Computed values

[r2SCAN meta-GGA] manganite (HMnO2), strained +1.5% in shear between [100] and [010]: mean distance to the nearest neighbour = 1.372 Å, shortest distance from O to its first shell of neighbours = 1.015 Å, longest distance from O to its first shell of neighbours = 1.576 Å
[PBE+D3(BJ)] WMoS4 (P-6m2, no. 187), +1% [1-100] uniaxial strain: mean transverse strain = -0.169 %
[MACE-MPA-0 (machine-learned potential)] SrAl2HfO6 (P-3m1, no. 164): formation energy = -3.12 eV/atom
[DFT (PBEsol)] MnSi2 (I4/mcm): density of states within about 0.2 eV of the Fermi level = 0.637 states/eV per atom
[MACE-MPA-0 (machine-learned potential)] Ti4TeS3 (P-6m2), +1.5% shear strain between [1-100] and [11-20]: energy relative to the unstrained cell = 0.675 meV/atom, shear stress = 0.891 GPa
[r2SCAN meta-GGA] CaCuP (P63/mmc), +0.5% biaxial strain in the (0001) plane (remark: doubtful: the gap is so narrow that the bands may be crossed or inverted): computed smallest direct gap = 1.049 eV
[DFT (PBEsol)] 2H-aluminum phosphide, strained +1.12% in shear between [11-20] and [0001]: mean distance to the nearest neighbour = 2.364 Å, shortest distance from P to its first shell of neighbours = 2.364 Å, longest distance from P to its first shell of neighbours = 2.376 Å
[r2SCAN meta-GGA] NaVS2 (C2/m, no. 12), (001) in-plane biaxial strain of +4.5%, no out-of-plane cell relaxation: net magnetic moment = 0.00 μB/atom
[rev-vdW-DF2] SnGeSe2 (Pmc21, no. 26), -0.5% (001) biaxial strain: lattice constant a = 4.012 Å, lattice constant b = 4.423 Å, lattice constant c = 11.36 Å, density = 5.753 g/cm³, mean distance to the nearest neighbour = 2.634 Å, shortest distance from Sn to its first shell of neighbours = 2.800 Å
[LDA+U] Mn2ZrTiO6 (R3), +3.6% biaxial strain in the (0001) plane, other dimensions held (remark: not the ground state): net magnetic moment = 1.00 μB/atom
[DFT (PBEsol)] Pb2TiSnO6 (I4mm): lowest optical phonon at the zone centre (negative if imaginary) = -68.86 cm⁻¹, mean electronic relative permittivity = 6.837, long-wavelength refractive index (mean over directions) = 2.615, birefringence (extraordinary less ordinary index) = -0.037
[r2SCAN meta-GGA] InGaAl2Sb4 (P-4m2, no. 115): lowest optical phonon at the zone centre (negative if imaginary) = 44.63 cm⁻¹
[r2SCAN meta-GGA] BaSrHf2O6 (Fm-3m, no. 225), -2.4% (001) biaxial strain (remark: doubtful): energy relative to the unstrained cell = 22.69 meV/atom
[LAK] CdZnSe2 (P3m1) (remark: doubtful: it includes the strain energy of another functional's geometry): formation energy = -0.82 eV/atom
[DFT (PBEsol)] zinc-blende SiGe: static dielectric constant = 15.1
[MACE-MPA-0 (machine-learned potential)] YIn2GaO6 (R3, no. 146): formation energy = -2.23 eV/atom
[DFT (PBE)] PdNi3 (Cmmm, no. 65): net magnetic moment = 0.60 μB/atom; vs observed: Ni0.75Pd0.25 (alloy, Fm-3m): saturation moment per atom = 0.59 μB
[GFN1-xTB (tight binding)] anti-rutile dititanium nitride, +3% [100] uniaxial strain: volume = 12.1 Å³/atom; vs observed: unstrained Ti2N (P42/mnm): volume = 12.37 Å³/atom (diffraction)
[vdW-DF-cx] RbCuMnS2 (I-4m2, no. 119): mean electron effective mass = 0.92 m_e
[DFT (PBEsol)] RuCo2Si6 (Immm, no. 71): density of states within about 0.2 eV of the Fermi level = 0.439 states/eV per atom
[vdW-DF-cx] 3C-silicon carbide (F-43m, no. 216): mean electron effective mass = 0.29 m_e; vs observed: electron mass = 0.31 m_e (zincblende)
[PET-MAD-S 1.6 (machine-learned potential)] rock-salt scandium nitride (Fm-3m, no. 225), +0.5% [001] uniaxial strain: energy relative to the unstrained cell = 0.278 meV/atom, uniaxial stress, positive in tension = 1.733 GPa
[r2SCAN meta-GGA] Cd2HgF6 (P-3m1), -3% biaxial strain in the (0001) plane: hole mass (harmonic mean over directions) = 2.742 m_e, energy relative to the unstrained cell = 8.720 meV/atom, mean in-plane stress, positive in tension = -3.306 GPa
[r2SCAN meta-GGA] Rb2Li2AsBr (R3m): computed smallest direct gap = 0.703 eV
[WC] Ti2Nb3VN6 (Cm, no. 8): net magnetic moment = 0.03 μB/atom
[DFT-LDA] NbW3 (P4/mmm, no. 123), strained +4.5% in shear between [100] and [001]: density of states within about 0.2 eV of the Fermi level = 0.387 states/eV per atom, mean Fermi velocity = 8.154 10⁵ m/s, energy relative to the unstrained cell = 12.29 meV/atom, shear stress = 5.376 GPa
[DFT (PBE)] cubic lanthanum aluminate (Pm-3m, no. 221), -2% (001) biaxial strain (remark: without LO-TO splitting): highest zone-center phonon frequency = 720 cm-1
[TASK] InAl3Sb4 (Pmm2), -0.75% biaxial strain in the (100) plane: computed smallest direct gap = 1.975 eV
[DFT (PBEsol)] BaMnSb2 (I4/mmm, no. 139), pressurized to 3 GPa: largest spin moment on one atom = 3.530 μB; vs observed: BaMnSb2 (I4/mmm): ordered moment = 3.95 μB (for Mn, at 4 K, by neutron diffraction, on a single crystal)
[DFT (PBE)] Be3CaO4 (Amm2, no. 38) (remark: doubtful): hole mass (harmonic mean over directions) = 2.457 m_e
[MACE-MPA-0 (machine-learned potential)] Zn6MoWN8 (Pm), +1% biaxial strain in the (010) plane: volume = 12.7 Å³/atom
[MACE-MPA-0+D3(BJ) (machine-learned potential)] LuGa2AlS6 (R3), +3% biaxial strain in the (0001) plane: volume = 19.8 Å³/atom